DFT results

[GFN1-xTB (tight binding)] ordered GaP0.25As0.5Sb0.25 [P3m1, No. 156]: incompressibility = 59 GPa
[r2SCAN] Ta3Zr2NbN3 [Cm, No. 8], under biaxial strain of +0.5% in the (001) plane: computed energy band gap = 0.00 eV
[PBEsol] MgGeN2 [P3m1], +2% biaxial strain in the (0001) plane: lattice strain perpendicular to the (0001) planes = -0.982 %
[GFN1-xTB (tight binding)] B3NP2 [P3m1]: lowest optical-branch frequency at the BZ center (negative for an imaginary mode) = 124.7 1/cm
[PBEsol] ordered Sr0.5Ca0.5SnO3 [Fm-3m, No. 225]: crystal density = 5.782 g/cm3, ⟨d_NN⟩ = 2.190 Å, lattice constant a = 8.091 Å, ⟨d_NN⟩ (Sn site, 6-fold coordination) = 2.023 Å
[PET-OMat-S (machine-learned potential)] Si2GeO6 [C222, No. 21], +1% axial strain in the [100] direction: energy difference ΔE with respect to the unstrained lattice = 0.572 meV/atom, axial stress under uniaxial loading (tensile positive) = 1.210 GPa
[PBEsol] Ba2PCl [R-3m, No. 166], +0.8% axial strain in the [11-20] direction: c = 22.25 Å, crystal density = 4.162 g/cm3, ⟨d_NN⟩ = 3.186 Å, shortest center-to-vertex distance in the Ba coordination polyhedron = 3.136 Å, largest Ba–ligand distance in the first coordination shell = 3.350 Å, mean transverse strain ε_trans = -0.255 %; vs measured: unstrained Ba2PCl (R-3m): a = 4.631, c = 22.71 Å (diffraction); unstrained Ba2PCl (anti-α-NaFeO2 type, R-3m): density = 4.01 g/cm³
[r2SCAN] Hf3Ti4N7 [C2/m, No. 12]: volume per atom = 10.5 Å^3/atom
[r2SCAN] Zn4As2Se [P-6m2, No. 187]: E_f = -0.28 eV per atom
[PBEsol] MgAg [R-3m, No. 166]: E_f = -0.12 eV per atom; vs measured: MgAg (Pm-3m): formation enthalpy = -36.9 kJ/mol (273 K, tin solution calorimetry)
[SevenNet-0 (machine-learned potential)] Zr3GeO8 [Pmm2, No. 25]: lowest optical-branch frequency at the BZ center (negative for an imaginary mode) = 57.11 1/cm
[PBE] α-MnS [Fm-3m], at 6 GPa (remark: not the ground state): density of electronic states g(E) within roughly 0.2 eV on either side of the Fermi level = 0.603 states/eV per atom, average v_F = 5.757 10⁵ m/s, spin polarization ratio near the Fermi energy = -19.39 %, maximum spin magnetic moment on a single atom = 3.897 Bohr magnetons, orientationally averaged unscreened plasma frequency = 6.193 eV, product of resistivity and electron mean free path, averaged over directions = 8.295 10⁻¹⁶ Ω m²; vs measured: MnS (α, Fm-3m) at ambient pressure: ordered moment = 5 μB (for Mn, 4.2 K)